First-principles data

LDA gives a (100)-oriented film of Pt2Ni3 (about 8 Å thick ({211} on the underlying cubic axes), with Pd for the outermost Pt) a calculated band gap Eg of 0.00 eV.
Measurements on bulk Bi2OS2 (tetragonal layered, CeOBiS2 type, P4/nmm) find a band gap of 0.99 eV (powder, diffuse reflectance). PBE+D3 predicts that a two-dimensional crystal of tetragonal Bi2OS2 (P4/nmm) (2 layers) has a calculated band gap Eg of 0.71 eV.
PBE gives a monoclinic Mg2MnB6(001) slab (C2/m) (18.6 Å film) a calculated band gap Eg of 0.00 eV.
LDA gives cubic Sc8CuAg3Al4 (Pm-3m) a calculated band gap Eg of 0.00 eV.
HSEsol gives scheelite-type NaO4I a calculated band gap Eg of 3.84 eV.
r²SCAN predicts that triclinic PbGeSi10 (P1) (remark: doubtful: the result may owe much to the strain of another method's geometry) has a calculated band gap Eg of 0.16 eV.
optB88-vdW gives monoclinic PbGeF4 (P2_1) a calculated band gap Eg of 3.83 eV.
GW (G0W0@PBE) predicts that orthorhombic Bi2S2BrCl (Pmn2_1) has a calculated band gap Eg of 2.57 eV.